With GGA-PBEsol, we obtain for monoclinic In4GaSb2As3 (space group #8) a computed VBM–CBM gap of 0.00 eV. With HSE, we obtain for hexagonal Zr6MnTe2 (space group #189) a computed VBM–CBM gap of 0.00 eV. With WC, we obtain for Pt3ZnSO5 (space group Pm) a computed VBM–CBM gap of 0.30 eV. With r²SCAN, we obtain for the (11-20) surface of Al2PAs (space group R3m) (3.9 Å film) a computed VBM–CBM gap of 2.41 eV. Calculations on trigonal ordered Hg0.5Zn0.5Te (space group #156) with mBJ yield a computed VBM–CBM gap of 0.92 eV. Calculations on a two-dimensional crystal of rhombohedral ordered InSe0.5S0.5 (space group #160) (thickness of 2 layers) with PBE+D3(BJ) yield a computed VBM–CBM gap of 1.22 eV. Calculations on the rhombohedral PbCdSeTe(11-20) surface (space group #160) (slab thickness = 6.4 Å) with r²SCAN yield a computed VBM–CBM gap of 1.99 eV. Calculations on alpha-SnSe (space group Pnma) with HSE06@PBE yield a computed VBM–CBM gap of 1.00 eV. Experimentally, it has a band gap of 0.88 eV (B29). With r²SCAN, we obtain for the (100) surface of BeZnSnGeP4 (space group I-4) (10.8 Å film) (remark: doubtful: the gap is so narrow that the bands may be crossed or inverted) a computed VBM–CBM gap of 0.11 eV. Calculations on a two-dimensional crystal of monoclinic MoSSe (space group #6) (thickness 1 layer) with HSE06@PBE yield a computed VBM–CBM gap of 2.25 eV. When MoSSe (P3m1) is measured, the band gap is 1.96 eV (film, 1 layer, 13 K, scanning tunnelling spectroscopy). Calculations on monoclinic InGa3Al2P6 (space group #5) with HSE06@PBE yield a computed VBM–CBM gap of 2.27 eV. With PBE0@PBE, we obtain for the (001) surface of MgO (space group Fm-3m) (12.6 Å film) a computed VBM–CBM gap of 5.93 eV. In experiments on bulk MgO (Fm-3m), the band gap is 7.8 eV (direct). Calculations on a sheet of Ga4TeSeS2 with HSE yield a computed VBM–CBM gap of 2.75 eV. Calculations on the hexagonal PdSe(11-20) surface (space group #194) (slab thickness = 7.6 Å) with BLYP yield a computed VBM–CBM gap of 0.00 eV. Measurements on PdSe (B34, P42/m) find a band gap of 0.2 eV (polycrystal, thermal gap, n-type). Calculations on the hexagonal BaTl2(10-11) surface (space group #194) (slab thickness = 8.0 Å) with vdW-DF-C09 yield a computed VBM–CBM gap of 0.00 eV. With HSEsol, we obtain for orthorhombic Sr2SbVO6 (space group #38) a computed VBM–CBM gap of 0.00 eV.